Simulation summary

1. Cs2CaMn2Te4 (C2/m), +1.6% biaxial strain in the (010) plane: PET-OMat-S (machine-learned potential) volume 38.9 Å3/atom
2. monoclinic BiNb<sub>2</sub>S<sub>6</sub> (C2/m), (001) biaxial strain, ε = -1.5%: r²SCAN volume 23.2 Å3/atom
3. monoclinic PbRuLaSi (P2<sub>1</sub>/m), under uniaxial strain of -1% in the [010] direction: PET-OMat-S (machine-learned potential) volume 22.6 Å3/atom
4. Cs2PoI6 (Fm-3m), +1.5% biaxial strain in the (110) plane: r2SCAN+D3(BJ) volume 47.1 Å3/atom; vs lab value: unstrained Cs2PoI6 (Fm-3m): volume 45.52 Å³/atom (diffraction)
5. FeTi2Ga2 (P4/mbm): r²SCAN volume 15.3 Å3/atom
6. orthorhombic PdY<sub>3</sub> (Cmcm), at a pressure of 6 GPa: r²SCAN volume 25.1 Å3/atom
7. SrCu2O2 (I41/amd), -1.5% biaxial strain in the (100) plane: PBEsol volume 14.1 Å3/atom
8. HfAlNbN3 (P-3m1), ordered, space group P-3m1, 33% unlike pairs: r²SCAN volume 10.3 Å3/atom
9. monoclinic Y<sub>6</sub>Te<sub>2</sub>S (C2/m): r²SCAN (remark: doubtful: the cell's symmetry or starting geometry may have kept it from a lower structure) volume 30.4 Å3/atom
10. tetragonal WTiSi<sub>4</sub> (P4/nmm): PBEsol volume 13.6 Å3/atom
11. monoclinic C<sub>6</sub>H<sub>12</sub> (P2<sub>1</sub>/c), at a pressure of 2 GPa: rVV10 volume 6.6 Å3/atom; vs lab value: C6H12 (P21/c) at ambient pressure: volume 8.02 Å³/atom (110 K, diffraction)
12. tetragonal ZrNbSi<sub>2</sub>Bi<sub>2</sub> (P4mm): PET-MAD-S 1.6 (machine-learned potential) volume 20.6 Å3/atom
13. tetragonal Al<sub>2</sub>NaKGe<sub>2</sub> (P4mm), at a pressure of 6 GPa: PET-OMAD-S (machine-learned potential) volume 20.2 Å3/atom
14. monoclinic SnGe<sub>2</sub>Se<sub>3</sub> (P2<sub>1</sub>/m): r2SCAN+rVV10 volume 25.3 Å3/atom
15. cubic Laves phase Ir<sub>2</sub>U: optPBE-vdW (remark: doubtful) volume 18.0 Å3/atom; vs lab value: volume 17.64 Å³/atom (diffraction)
16. orthorhombic Hf<sub>2</sub>TiZr<sub>3</sub>Ge<sub>4</sub> (Amm2): PBEsol volume 18.2 Å3/atom
17. trigonal PtCo (P-3m1), (0001) biaxial strain, ε = -0.5%: LAK volume 14.1 Å3/atom; vs lab value: unstrained PtCo (P4/mmm): volume 13.34 Å³/atom (diffraction)
18. rhombohedral ZnPb<sub>3</sub>Se<sub>4</sub> (R-3m): PET-OMAD-S (machine-learned potential) volume 25.6 Å3/atom
19. BaZn2O3 (Cmmm): PBEsol volume 15.5 Å3/atom
20. tetragonal PdZrSc<sub>2</sub> (P4/mmm), (001) biaxial strain, ε = +0.5%: PET-OMAD-S (machine-learned potential) volume 20.0 Å3/atom
21. tetragonal Sc<sub>2</sub>BC<sub>2</sub> (I4/mmm), (001) biaxial strain, ε = +0.75%: MACE-MPA-0 (machine-learned potential) volume 11.8 Å3/atom
22. C6H4S4 (P21/c), at 3 GPa: rVV10 volume 11.9 Å3/atom; vs lab value: C6H4S4 (P21/c) at ambient pressure: volume 13.96 Å³/atom (150 K, diffraction)
23. Mn3CoGa4 (P4/mmm): PET-OMat-S (machine-learned potential) volume 13.1 Å3/atom
24. monoclinic Fe<sub>10</sub>WCr (Cm): PET-OMat-S (machine-learned potential) volume 11.0 Å3/atom
25. orthorhombic Al<sub>3</sub>CuPtNi (Pmm2): PBEsol volume 15.8 Å3/atom
26. rhombohedral OsSrF<sub>6</sub> (R-3): SevenNet-l3i5 (machine-learned potential) volume 13.4 Å3/atom
27. orthorhombic AlNiIrCu (Pmmm): HSE06 volume 12.4 Å3/atom
28. tetragonal Pd<sub>2</sub>PtFeMn<sub>2</sub> (P4mm), under uniaxial strain of -1.5% in the [110] direction: PBEsol (remark: not the ground state) volume 13.9 Å3/atom
29. orthorhombic BaBF<sub>5</sub> (Pmn2<sub>1</sub>): SevenNet-0 (machine-learned potential) volume 14.4 Å3/atom
30. hexagonal GaTa<sub>2</sub>Si (P6<sub>3</sub>/mmc): r²SCAN volume 17.4 Å3/atom
31. trigonal TaHfSe<sub>3</sub>Te (P3m1): r2SCAN+rVV10 volume 24.9 Å3/atom
32. orthorhombic PtSeO<sub>4</sub> (Cmcm): PBEsol volume 11.7 Å3/atom